[DFT-r2SCAN] TaNbSe₃ (No. 11): shear modulus = 45.3 GPa, Young's modulus = 111 GPa, Poisson's ratio (μ) = 0.23, ρ = 8.24 g/cm³, inverse volume compressibility = 63.0 GPa, universal anisotropy factor AU = 0.93
[DFT-r2SCAN] BaRhPd₂In₄ (No. 166): shear modulus = 30.4 GPa, Young's modulus = 79.1 GPa, Poisson's ratio (μ) = 0.30, ρ = 8.15 g/cm³, inverse volume compressibility = 62.5 GPa, universal anisotropy factor AU = 2.1
[DFT-r2SCAN] Sc₄Pd₂AuZn (No. 166): shear modulus = 37.3 GPa, Young's modulus = 100 GPa, Poisson's ratio (μ) = 0.35, ρ = 7.38 g/cm³, inverse volume compressibility = 108 GPa, universal anisotropy factor AU = 0.29
[DFT-r2SCAN] SrTiGeO₅ (No. 14): shear modulus = 47.7 GPa, Young's modulus = 126 GPa, Poisson's ratio (μ) = 0.32, ρ = 4.67 g/cm³, inverse volume compressibility = 109 GPa, universal anisotropy factor AU = 4.5
[DFT-r2SCAN] NdP₃O₉ (No. 20): shear modulus = 32.8 GPa, Young's modulus = 86.0 GPa, Poisson's ratio (μ) = 0.31, ρ = 3.61 g/cm³, inverse volume compressibility = 73.4 GPa, universal anisotropy factor AU = 1.9
[DFT-r2SCAN] Sr3Cu2IrO9 (P-3m1): shear modulus = 72.7 GPa, Young's modulus = 188 GPa, Poisson's ratio (μ) = 0.29, ρ = 6.81 g/cm³, inverse volume compressibility = 150 GPa, universal anisotropy factor AU = 0.14
[DFT-r2SCAN] Sc₅AgGa₂ (No. 140): shear modulus = 34.6 GPa, Young's modulus = 90.0 GPa, Poisson's ratio (μ) = 0.30, ρ = 4.62 g/cm³, inverse volume compressibility = 74.4 GPa, universal anisotropy factor AU = 0.37
[DFT-r2SCAN] AuF₄ (No. 43): shear modulus = 12.1 GPa, Young's modulus = 32.0 GPa, Poisson's ratio (μ) = 0.32, ρ = 6.52 g/cm³, inverse volume compressibility = 27.5 GPa, universal anisotropy factor AU = 2.9
[DFT-r2SCAN] Lu2O2S (P-3m1): shear modulus = 76.3 GPa, Young's modulus = 193 GPa, Poisson's ratio (μ) = 0.27, ρ = 8.95 g/cm³, inverse volume compressibility = 137 GPa, universal anisotropy factor AU = 0.15; vs experiment: density 8.9 g/cm³
[r2SCAN+rVV10] C15H15Hf (P63/m): shear modulus = 9.4 GPa, Young's modulus = 23.3 GPa, Poisson's ratio (μ) = 0.24, ρ = 2.31 g/cm³, inverse volume compressibility = 15.0 GPa, universal anisotropy factor AU = 0.42
[DFT-r2SCAN] Rh2P (Fm-3m): shear modulus = 92.8 GPa, Young's modulus = 247 GPa, Poisson's ratio (μ) = 0.33, ρ = 9.42 g/cm³, inverse volume compressibility = 247 GPa, universal anisotropy factor AU = 2.4; vs experiment: density 9.367 g/cm³ (x-ray)
[DFT-r2SCAN] Sc6As3SeS2 (C2/m): shear modulus = 63.0 GPa, Young's modulus = 154 GPa, Poisson's ratio (μ) = 0.22, ρ = 4.50 g/cm³, inverse volume compressibility = 93.0 GPa, universal anisotropy factor AU = 0.43
[r2SCAN+U] Na2U(PO4)2 (P-3): shear modulus = 20.3 GPa, Young's modulus = 53.8 GPa, Poisson's ratio (μ) = 0.33, ρ = 4.08 g/cm³, inverse volume compressibility = 48.6 GPa, universal anisotropy factor AU = 1.1
[r2SCAN+rVV10] Y₂PtTe (No. 166): shear modulus = 31.9 GPa, Young's modulus = 83.6 GPa, Poisson's ratio (μ) = 0.31, ρ = 7.77 g/cm³, inverse volume compressibility = 73.0 GPa, universal anisotropy factor AU = 0.89
[DFT-r2SCAN] Sc₅Al₃ (No. 123): shear modulus = 47.7 GPa, Young's modulus = 118 GPa, Poisson's ratio (μ) = 0.23, ρ = 3.06 g/cm³, inverse volume compressibility = 73.4 GPa, universal anisotropy factor AU = 2.0
[DFT-r2SCAN] La₃Ag₂Ga₇ (No. 166): shear modulus = 42.8 GPa, Young's modulus = 109 GPa, Poisson's ratio (μ) = 0.27, ρ = 7.50 g/cm³, inverse volume compressibility = 78.3 GPa, universal anisotropy factor AU = 0.11
[DFT-r2SCAN] Li2O2 (C2/m): shear modulus = 38.1 GPa, Young's modulus = 97.3 GPa, Poisson's ratio (μ) = 0.28, ρ = 2.17 g/cm³, inverse volume compressibility = 72.6 GPa, universal anisotropy factor AU = 1.0; vs experiment: Li2O2 (P63/mmc): density 2.31 g/cm³, bulk modulus 94.77 GPa (powder, synchrotron XRD in a diamond anvil cell to 57 GPa)
[DFT-r2SCAN] CaInGe (No. 189): shear modulus = 18.1 GPa, Young's modulus = 48.5 GPa, Poisson's ratio (μ) = 0.34, ρ = 5.14 g/cm³, inverse volume compressibility = 49.7 GPa, universal anisotropy factor AU = 0.35
[DFT-r2SCAN] cubic GeV₄S₈: shear modulus = 46.1 GPa, Young's modulus = 111 GPa, Poisson's ratio (μ) = 0.21, ρ = 3.77 g/cm³, inverse volume compressibility = 63.7 GPa, universal anisotropy factor AU = 0.10; vs experiment: density 3.932 g/cm³ (cubic, calculated from X-ray cell), bulk modulus 105 GPa (give or take 4, at room temperature, by x-ray diffraction under pressure, on a powder)
[DFT-r2SCAN] Ba₃Ir₂NbO₉ (No. 194): shear modulus = 67.0 GPa, Young's modulus = 176 GPa, Poisson's ratio (μ) = 0.31, ρ = 8.33 g/cm³, inverse volume compressibility = 155 GPa, universal anisotropy factor AU = 0.07
[DFT-r2SCAN] SrAl₂H₂ (No. 164): shear modulus = 39.7 GPa, Young's modulus = 92.1 GPa, Poisson's ratio (μ) = 0.16, ρ = 2.82 g/cm³, inverse volume compressibility = 42.1 GPa, universal anisotropy factor AU = 0.57
[DFT-r2SCAN] YCu4In6 (I-42m): shear modulus = 34.6 GPa, Young's modulus = 90.6 GPa, Poisson's ratio (μ) = 0.31, ρ = 7.77 g/cm³, inverse volume compressibility = 78.5 GPa, universal anisotropy factor AU = 0.47
[DFT-r2SCAN] Pb₃Zr₂TiO₉ (No. 8): shear modulus = 47.7 GPa, Young's modulus = 127 GPa, Poisson's ratio (μ) = 0.33, ρ = 7.86 g/cm³, inverse volume compressibility = 119 GPa, universal anisotropy factor AU = 1.8
[DFT-r2SCAN] Mg₅TiIn₂ (No. 38): shear modulus = 28.8 GPa, Young's modulus = 73.1 GPa, Poisson's ratio (μ) = 0.27, ρ = 3.91 g/cm³, inverse volume compressibility = 52.4 GPa, universal anisotropy factor AU = 0.15